{"compound": "In3NP2", "space_group": "No. 6", "system": "biaxially strained by -2.4% in the (001) plane", "method": "PET-OMat-S (machine-learned potential)", "atomic volume [Å^3/atom]": 21.7}
{"compound": "Ni3Fe2Mn", "space_group": "No. 12", "system": "-2% axial strain in the [100] direction", "method": "PBEsol", "atomic volume [Å^3/atom]": 10.6}
{"compound": "CdTl2GeTe4", "space_group": "No. 121", "system": "+2% axial strain in the [001] direction", "method": "PBEsol", "atomic volume [Å^3/atom]": 30.4, "experimental value": "unstrained CdTl2GeTe4 (I-42m): volume 31.08 Å³/atom (175 K, diffraction)"}
{"compound": "Al2GaB2N5", "space_group": "No. 8", "system": "-1% axial strain in the [001] direction", "method": "SevenNet-l3i5 (machine-learned potential)", "atomic volume [Å^3/atom]": 8.8}
{"compound": "ScNaSTe", "space_group": "No. 160", "system": "ordering with R3m symmetry, 33% of pairs unlike", "method": "PET-OMAD-S (machine-learned potential)", "atomic volume [Å^3/atom]": 23.5}
{"compound": "ordered MoS1.25Se0.75", "space_group": "No. 8", "system": "biaxially strained by -1.2% in the (100) plane", "method": "PBE+D3(BJ)", "atomic volume [Å^3/atom]": 17.8}
{"compound": "NiPd2RuSi4", "space_group": "No. 6", "system": "+2.4% axial strain in the [100] direction", "method": "PBE", "atomic volume [Å^3/atom]": 14.1}
{"compound": "SrMnIn2", "space_group": "I4/mmm", "method": "PBE", "remark": "not the ground state", "atomic volume [Å^3/atom]": 27.7}
{"compound": "Ta2O5", "space_group": "Pbam", "method": "PBE", "atomic volume [Å^3/atom]": 17.9, "experimental value": "Ta2O5 (Pmmm): volume 12.73 Å³/atom (diffraction)"}
{"compound": "chromium difluoride", "space_group": "No. 14", "system": "biaxially strained by +2.4% in the (100) plane", "method": "PBE+D3(BJ)", "atomic volume [Å^3/atom]": 13.4, "experimental value": "unstrained CrF2 (P21/c): volume 12.96 Å³/atom (diffraction)"}
{"compound": "WRuO4", "space_group": "Cmmm", "method": "PBE", "atomic volume [Å^3/atom]": 11.1}
{"compound": "CdPbRb2Cl6", "space_group": "No. 123", "method": "PET-MAD-S 1.6 (machine-learned potential)", "atomic volume [Å^3/atom]": 32.4}
{"compound": "Sn3CuHf5", "space_group": "No. 193", "system": "8 GPa", "method": "PBEsol", "atomic volume [Å^3/atom]": 18.8}
{"compound": "zincblende gallium(III) nitride", "method": "PBE+D3(BJ)", "atomic volume [Å^3/atom]": 12.0, "experimental value": "GaN (P63mc): volume 11.52 Å³/atom (diffraction)"}
{"compound": "ordered Si0.5Ge0.5", "space_group": "No. 8", "system": "-1.5% axial strain in the [100] direction", "method": "GFN1-xTB (tight binding)", "atomic volume [Å^3/atom]": 23.0}
{"compound": "ordered NaAl0.5In0.5Si2O6", "space_group": "No. 5", "system": "biaxially strained by +1.2% in the (001) plane", "method": "PET-MAD-S 1.6 (machine-learned potential)", "atomic volume [Å^3/atom]": 11.0}
{"compound": "ordered PtGe0.5Si0.5", "space_group": "No. 26", "method": "PBE", "atomic volume [Å^3/atom]": 16.1}
{"compound": "InAgO", "space_group": "P-42m", "method": "r²SCAN", "atomic volume [Å^3/atom]": 20.1}
{"compound": "cubic CsPbF3", "space_group": "Pm-3m", "system": "-1% uniaxial strain along [001]", "method": "PBEsol", "atomic volume [Å^3/atom]": 22.0, "experimental value": "unstrained CsPbF3 (Pm-3m): volume 21.77 Å³/atom (diffraction)"}
{"compound": "Sn2AuPd", "space_group": "No. 164", "method": "PBE", "atomic volume [Å^3/atom]": 22.0}
{"compound": "HfGeSi4N8", "space_group": "No. 6", "method": "MACE-MPA-0 (machine-learned potential)", "atomic volume [Å^3/atom]": 11.9}
{"compound": "calomel (dimercury dichloride)", "system": "biaxially strained by -1% in the (100) plane", "method": "SevenNet-0+D3(BJ) (machine-learned potential)", "atomic volume [Å^3/atom]": 27.8, "experimental value": "unstrained HgCl (I4/mmm): volume 27.35 Å³/atom (diffraction)"}
{"compound": "ordered Sn0.25Ge0.75O2", "space_group": "No. 47", "method": "PET-MAD-S 1.6 (machine-learned potential)", "atomic volume [Å^3/atom]": 10.0}
{"compound": "NbPbSr2O6", "space_group": "No. 225", "method": "LDA", "atomic volume [Å^3/atom]": 14.8}
{"compound": "HgPbS2", "space_group": "No. 166", "system": "1 GPa", "method": "MACE-MPA-0 (machine-learned potential)", "atomic volume [Å^3/atom]": 23.6}
{"compound": "CdPSe3", "space_group": "No. 148", "method": "r²SCAN+D3(BJ)", "atomic volume [Å^3/atom]": 24.7}
{"compound": "InAlSe3", "space_group": "C2/m", "method": "PBE", "atomic volume [Å^3/atom]": 25.2}
{"compound": "MnCs3F6", "space_group": "No. 2", "method": "PBE+U", "atomic volume [Å^3/atom]": 22.0}
{"compound": "HfZrTi2Te8", "space_group": "P2/m", "method": "r²SCAN+D3(BJ)", "atomic volume [Å^3/atom]": 28.7}
{"compound": "marcasite iron disulphide", "space_group": "No. 58", "method": "PW91", "atomic volume [Å^3/atom]": 13.7, "experimental value": "volume 13.61 Å³/atom (diffraction)"}
{"compound": "CdPbS2", "space_group": "No. 160", "method": "PET-OMat-S (machine-learned potential)", "atomic volume [Å^3/atom]": 30.8}
{"compound": "ordered Hf0.25Zr0.75O2", "space_group": "No. 65", "method": "PBEsol", "atomic volume [Å^3/atom]": 12.7}